Simulation summary

Calculations on C₂Ge₂Si₃Sn (R3m) with LAK yield an electronic DOS in a window of about ±0.4 eV centered on the Fermi energy of 0.082 states/eV per atom.
With HSE06@PBE, we obtain for a two-dimensional crystal of Ga₂SSe (P3m1) (2L) a computed electronic band gap of 2.48 eV.
Calculations on the (112̄0) CGe surface (R3̄m) (film thickness 9.8 Å) with DFT-LDA (remark: doubtful: it includes the strain energy of another functional's geometry) yield a surface energy per unit area of 1.88 J/m².
Calculations on a neutral boron antisite on the phosphorus site (B_P) in cristobalite-type BO₄P (30 atoms per supercell) with r2SCAN meta-GGA yield a mean radial displacement of the defect's first coordination shell (positive outward) of -0.095 angstrom and a max. displacement of host atoms of 0.208 angstrom.
With DFT (PBE), we obtain for a neutral manganese vacancy (V_Mn) in FeMnNi (I4mm) (54 atoms per supercell) (remark: doubtful) a net spin magnetisation per cell of 1.37 μB.
With DFT-LDA, we obtain for Si₃Ta₅ (Fmmm) a cell length a of 9.161 angstrom, a b lattice parameter of 9.161 angstrom and a lattice parameter c of 11.76 angstrom.
With DFT (PBE), we obtain for Ag substituting for Pt (next to 3 Co, 8 Fe and 3 Pt) in Fe2CoPt (Pmm2) (1 in 6) a cell length a of 2.799 angstrom, a b lattice parameter of 5.731 angstrom, a lattice parameter c of 9.582 angstrom, an average distance from the dopant site to its 14 nearest neighbors of 2.766 angstrom and a per-atom volume change ΔV/V0 of 0.476 %.
Calculations on a neutral niobium vacancy (V_Nb) (next to 3 S and 3 Se) in Nb₂SSe₃ (P3m1) (24 atoms per supercell) with PBE+D3(BJ) yield a mean radial displacement of the defect's first coordination shell (positive outward) of 0.057 angstrom and a max. displacement of host atoms of 0.189 angstrom.
With revTPSS, we obtain for the (111) fluorite CdF₂ surface (film thickness 9.3 Å) (remark: doubtful: it includes the strain energy of another functional's geometry) a surface energy per unit area of 0.32 J/m².
With LAK, we obtain for the (100) N₄O₃Si₃Y₂ surface (P4̄2₁m) (film thickness 7.6 Å) (remark: doubtful: it includes the strain energy of another functional's geometry) a surface energy per unit area of 2.70 J/m².
With SevenNet-0 (machine-learned potential), we obtain for the (101̄1) hR3-CaSi₂ surface (film thickness 19.4 Å) a surface energy per unit area of 0.71 J/m².
Calculations on zinc-blende CdTe with DFT (PBE) yield a volume per atom of 36.4 A^3/atom. In experiments on it, the volume is 34.01 Å³/atom (diffraction).